Simulation summary

| compound | space group | case | method | remark | result | measured |
|---|---|---|---|---|---|---|
| 3R-AgAlO2 | - | uniaxial strain ε = -2.4% along [0001] | PBEsol | - | strain energy per atom 9.898 meV/atom; applied uniaxial stress (σ > 0 for tension) -11.99 GPa | - |
| cubic MgY4P4O | P-43m, no. 215 | - | MACE-MPA-0 (machine-learned potential) | - | B_0 73 GPa | - |
| BaSrNb2O6 | P4/mmm | - | SevenNet-l3i5 (machine-learned potential) | - | lowest zone-center optical phonon frequency (negative if imaginary) 58.82 cm^-1 | - |
| trigonal HfSSe | P3m1, no. 156 | - | PET-MAD-S 1.6+D3(BJ) (machine-learned potential) | - | atomic volume 24 Å³ per atom | - |
| rhombohedral Ag3Co3Sn2 | R-3m, no. 166 | - | r2SCAN | - | magnetic moment 0.6 μB per atom | - |
| MgSc2PbO6 | Imm2 | - | SevenNet-l3i5+D3(BJ) (machine-learned potential) | - | heat of formation -2.5 eV per atom | - |
| Sr2FeNbO6 | P4/mmm | +4.5% biaxial strain in the (110) plane, other dimensions held | r2SCAN | - | magnetic moment 0.5 μB per atom | - |
| tetragonal Be12Cr | I4/mmm, no. 139 | - | SevenNet-0 (machine-learned potential) | - | B_0 164 GPa | - |
| EuAl4 | I4/mmm | - | rev-vdW-DF2+U | - | electronic density of states near the Fermi level (within about 0.2 eV) 0.267 states/eV per atom; largest single-site spin moment (m_max) 6.737 μ_B | - |
| GaP | - | +2.4% equibiaxial strain in (001) | MACE-MPA-0 (machine-learned potential) | without LO-TO splitting | maximum zone-center phonon frequency (no LO-TO splitting) 323 cm^-1 | unstrained GaP (F-43m): highest zone-centre phonon = 364.2 cm⁻¹ (far-infrared ellipsometry) |
| rhombohedral Cr2O3 | R-3c, no. 167 | uniaxial strain ε = -1.5% along [0001] | PBEsol | - | magnetic moment 0.0 μB per atom | - |
| trigonal Fe2Co3Ni | P3m1, no. 156 | - | PBE | - | a 2.511 Å; unit-cell parameter c 12.40 Å; D_calc 8.515 g cm⁻³; mean nearest-neighbour distance 2.497 Å; shortest Ni–X distance (X in the first shell) 2.511 Å; longest Ni–neighbour distance in the first coordination sphere 2.516 Å | - |
| orthorhombic Sr2OCl2 | Cmmm, no. 65 | - | revPBE | - | CBM effective mass 0.66 mₑ | - |
| trigonal SnGe2Te3 | P-3m1, no. 164 | uniaxial strain ε = +4.5% along [11-20] | PET-OMat-S (machine-learned potential) | - | atomic volume 29 Å³ per atom | - |
| tetragonal Hf2Rh3Zn3 | P4mm, no. 99 | - | PBE | - | heat of formation -0.5 eV per atom | - |
| cubic BaSnO3 | Pm-3m, no. 221 | lattice parameters set to BaFeO3 values | PET-OMat-S (machine-learned potential) | - | v_L (polycrystal) 7.096 km s⁻¹; transverse elastic wave velocity in the polycrystal 3.941 km s⁻¹; Debye temperature Θ_D from the average sound velocity 554.9 K | BaSnO3 (cubic, Pm-3m): transverse speed of sound = 3333 m/s (single crystal, 298 K, flux-grown), Debye temperature = 497 K (single crystal, calorimetric, undoped, flux-grown, specific heat); unstrained BaSnO3 (cubic, Pm-3m): longitudinal speed of sound = 6373 m/s (ceramic, ultrasonic pulse-echo) |
| MnFeCo3Pd3 | R-3m | - | PBEsol | - | D_calc 9.971 g cm⁻³; mean nearest-neighbour distance 2.609 Å; a 5.239 Å; unit-cell parameter c 12.75 Å; average of the 12 shortest interatomic distances from the Pd site 2.614 Å | - |
| cubic Sn | Pm-3m, no. 221 | - | PBEsol | - | D_calc 7.047 g cm⁻³; mean nearest-neighbour distance 3.036 Å; a 3.036 Å; average of the 6 shortest interatomic distances from the Sn site 3.036 Å | Sn (phase not stated): density = 7.3 g/cm³ (293 K, higher of two allotrope values) |
| CSi3 | R3m | - | PBE | without LO-TO splitting | maximum zone-center phonon frequency (no LO-TO splitting) 701 cm^-1 | - |
| SnGeSb2Te5 | Cm | +2% uniaxial strain along [001], other dimensions held | LDA | - | calculated VBM–CBM gap 0.0 eV | - |
| CaPbS2 | P4/mmm | - | PET-OMAD-S (machine-learned potential) | without LO-TO splitting | maximum zone-center phonon frequency (no LO-TO splitting) 183 cm^-1 | - |
| tetragonal TaWN2 | P4/mmm, no. 123 | - | revTPSS | doubtful | mean Fermi speed 6.525 10⁵ m/s | - |
| tetragonal ScTaO4 | P-4m2, no. 115 | - | r2SCAN | - | atomic volume 11 Å³ per atom | - |
| monoclinic NaMnO2 | P2/c, no. 13 | - | PBEsol | - | magnetic moment 0.0 μB per atom | - |